{"compound": "popovite (Cu₅As₂O₁₀)", "method": "r2SCAN", "remark": "doubtful", "maximum spin magnetic moment on a single atom [Bohr magnetons]": 0.655, "density of states within about 0.4 eV of the Fermi energy [states/eV per atom]": 0.184, "spin polarization P close to the Fermi level [%]": -13.77}
{"compound": "CrSBr", "space_group": "Pmmn", "system": "sheet, 2 layers", "method": "LDA", "maximum spin magnetic moment on a single atom [Bohr magnetons]": 3.216}
{"compound": "ZnK₄As₂", "space_group": "R3̄m", "system": "neutral K monovacancy (VK) (10-fold site), cell size N_atoms = 28", "method": "PW91", "maximum spin magnetic moment on a single atom [Bohr magnetons]": 0.127}
{"compound": "TaS₂", "system": "neutral S monovacancy (VS) in a sheet, supercell of 36 atoms at an in-plane biaxial strain of +4%", "method": "WC", "maximum spin magnetic moment on a single atom [Bohr magnetons]": 0.003}
{"compound": "SnVO₄", "space_group": "Cmmm", "system": "(100) surface, 13.0 Å thick film", "method": "vdW-DF-C09", "maximum spin magnetic moment on a single atom [Bohr magnetons]": 1.035}
{"compound": "spinel Ga₂MnO₄", "method": "LDA", "maximum spin magnetic moment on a single atom [Bohr magnetons]": 4.707, "observed": "ordered moment 3.6 μB (spinel, for Mn, Mn2+ on tetrahedral A sites, neutron diffraction)"}
{"compound": "CoCl₂", "space_group": "C2/m", "method": "PBE", "maximum spin magnetic moment on a single atom [Bohr magnetons]": 2.447, "observed": "CoCl2 (rhombohedral, R-3m): ordered moment 3.1 μB (for Co, neutron diffraction)"}
{"compound": "YHo3N4", "space_group": "Pm-3m", "method": "PBEsol", "maximum spin magnetic moment on a single atom [Bohr magnetons]": 3.857, "mixing energy relative to HoN and YN in the Fm3̄m structure [meV/atom]": -1.734}
{"compound": "Mn₅O₈", "space_group": "C2/m", "method": "r2SCAN", "remark": "doubtful: this method may have relaxed the cell to another structure than the given one", "maximum spin magnetic moment on a single atom [Bohr magnetons]": 3.777, "observed": "ordered moment 3.8 μB (for Mn, 9 K, neutron powder diffraction)"}
{"compound": "CoZn₃Br₈", "system": "2D sheet", "method": "LDA", "maximum spin magnetic moment on a single atom [Bohr magnetons]": 2.361}
{"compound": "TiHfZrNbO8", "space_group": "Pmmm", "method": "PBEsol", "maximum spin magnetic moment on a single atom [Bohr magnetons]": 0.247}
{"compound": "Cr₂CdSe₄", "space_group": "I4₁/amd", "method": "WC", "maximum spin magnetic moment on a single atom [Bohr magnetons]": 2.806}
{"compound": "NbVO₄", "space_group": "P2₁/c", "system": "(010) surface, 4.7 Å thick film", "method": "r2SCAN+D3(BJ)", "maximum spin magnetic moment on a single atom [Bohr magnetons]": 1.377}
{"compound": "RuTiO₄", "space_group": "Cmmm", "system": "(100) surface, 6.5 Å thick film", "method": "r2SCAN+D3(BJ)", "maximum spin magnetic moment on a single atom [Bohr magnetons]": 0.979}
{"compound": "MnHgTe2", "space_group": "R3m", "system": "(11-20) surface, 4.5 Å film", "method": "PBE", "remark": "not the ground state", "maximum spin magnetic moment on a single atom [Bohr magnetons]": 4.229}
{"compound": "B3 BeSe", "system": "neutral H in an interstitial position (Hᵢ), cell size N_atoms = 54", "method": "mBJ", "maximum spin magnetic moment on a single atom [Bohr magnetons]": 0.309}